Q: What does rVV10 give for monoclinic C<sub>3</sub>H<sub>3</sub>BrN<sub>2</sub>Se<sub>3</sub> [No. 11]?
A: The heat of formation is 0.22 eV/atom.

Q: What does PET-MAD-S 1.6 (machine-learned potential) give for orthorhombic HfPtGe [No. 62]?
A: The cell volume per atom is 16.8 Å³/atom.

Task: estimate the DFT-LDA result for cubic Rb<sub>2</sub>LiNF<sub>6</sub> [No. 225].
Answer: cell volume per atom 12.0 Å³/atom

Q: What does PBEsol+DMFT give for trigonal VHf<sub>3</sub>S<sub>4</sub>Te<sub>4</sub> [No. 156] (+1.2% shear strain between [11-20] and [0001])?
A: The largest lasting magnetic moment of any d shell in the paramagnetic regime is 1.243 μB, the maximum short-time (τ = 0) d-shell moment is 2.213 μB and the ratio of the quasiparticle effective mass to the band mass is 2.077.

Q: What does MS1 give for tetragonal MnFe<sub>2</sub>In<sub>3</sub> [No. 123] (remark: not the ground state)?
A: The magnetic moment per atom is 1.39 μB per atom.

Q: What does r2SCAN meta-GGA give for hexagonal NbMnAs [No. 189] (remark: not the ground state)?
A: The magnetic moment per atom is 1.15 μB per atom.

Task: estimate the r2SCAN meta-GGA result for tetragonal SrPtGa<sub>2</sub>Si [No. 107] (at 10 GPa).
Answer: calculated band gap 0.00 eV

Q: What does r²SCAN+D3(BJ) give for monoclinic ZrSnSSe<sub>3</sub> [No. 8] (+0.8% biaxial strain in the (100) plane)?
A: The cell volume per atom is 25.7 Å³/atom.

In the lab, UCoGa5 (P4/mmm) shows a volume of 17.21 Å³/atom (diffraction).
Task: estimate the DFT (PBEsol) result for tetragonal UCoGa<sub>5</sub> [No. 123].
Answer: cell volume per atom 16.4 Å³/atom

Task: estimate the DFT (PBEsol) result for trigonal SiGe [No. 156].
Answer: cell volume per atom 21.2 Å³/atom

Q: What does r2SCAN meta-GGA give for rhombohedral Mg<sub>3</sub>GeZn<sub>3</sub>O<sub>7</sub> [No. 160]?
A: The calculated band gap is 0.76 eV.

Task: estimate the r²SCAN+D3(BJ) result for trigonal TiAs<sub>2</sub>O<sub>6</sub>F<sub>2</sub> [No. 164] (on the lattice of TiP2O6F2).
Answer: nearest-neighbor distance averaged over all atoms 1.669 Å and average distance from the As site to its 4 nearest neighbors 1.651 Å

Task: estimate the DFT (PBEsol) result for monoclinic Ge<sub>6</sub>S<sub>3</sub>Se<sub>2</sub>Te [No. 8] (-1.2% biaxial strain in the (001) plane).
Answer: largest S–ligand distance in the first coordination shell 3.123 Å and strain along the (001) plane normal 1.087 %

Q: What does r²SCAN-L give for orthorhombic MgCdB<sub>4</sub> [No. 47]?
A: The calculated band gap is 0.00 eV.

Task: estimate the SCAN result for triclinic C<sub>4</sub>H<sub>20</sub>Al<sub>4</sub>Cl<sub>2</sub>P<sub>2</sub>O<sub>6</sub> [No. 2] (remark: doubtful).
Answer: directionally averaged hole effective mass (harmonic mean) 2.472 mₑ

Q: What does rigid-ion Morse (force field) give for rhombohedral Mg<sub>4</sub>Zn<sub>3</sub>O<sub>7</sub> [No. 166]?
A: The cell volume per atom is 9.3 Å³/atom.

Q: What does DFT-LDA give for cubic AgBC<sub>4</sub>As<sub>4</sub> [No. 215]?
A: The calculated band gap is 2.53 eV.

Task: estimate the PBEsol+U result for tetragonal Ba<sub>2</sub>TiSnO<sub>6</sub> [No. 123] (+1.8% shear strain between [001] and [110]) (remark: doubtful).
Answer: directionally averaged hole effective mass (harmonic mean) 1.096 mₑ

Q: What does DD-r²SCANH give for monoclinic WAlO<sub>4</sub> [No. 12]?
A: The calculated minimum direct energy gap is 2.765 eV.

Q: What does DFT (PBEsol) give for tetragonal Na<sub>2</sub>CaSiSe<sub>4</sub> [No. 121]?
A: The directionally averaged hole effective mass (harmonic mean) is 0.840 mₑ.

Task: estimate the r2SCAN meta-GGA result for Ta2VO6 [P42/mnm] (+1% biaxial strain in the (100) plane) (remark: not the ground state).
Answer: magnetic moment per atom 0.33 μB per atom

In experiments on C22H10Cl4N2 (P-1) at ambient pressure, the volume is 12.57 Å³/atom (174 K, diffraction).
Q: What does PET-OMat-S+D3(BJ) (machine-learned potential) give for triclinic C<sub>22</sub>H<sub>10</sub>Cl<sub>4</sub>N<sub>2</sub> [No. 2] (at 1.5 GPa)?
A: The cell volume per atom is 11.1 Å³/atom.

Task: estimate the DFT-LDA result for monoclinic Hf<sub>2</sub>ZrSe<sub>4</sub>Te<sub>2</sub> [No. 8] (at 4 GPa).
Answer: DOS within ~0.2 eV of E<sub>F</sub> 0.223 states/eV per atom

Task: estimate the r2SCAN meta-GGA result for trigonal Tc<sub>3</sub>Si<sub>2</sub>Te<sub>6</sub> [No. 163] (on the lattice of Mn3Si2Te6).
Answer: nearest-neighbor distance averaged over all atoms 2.599 Å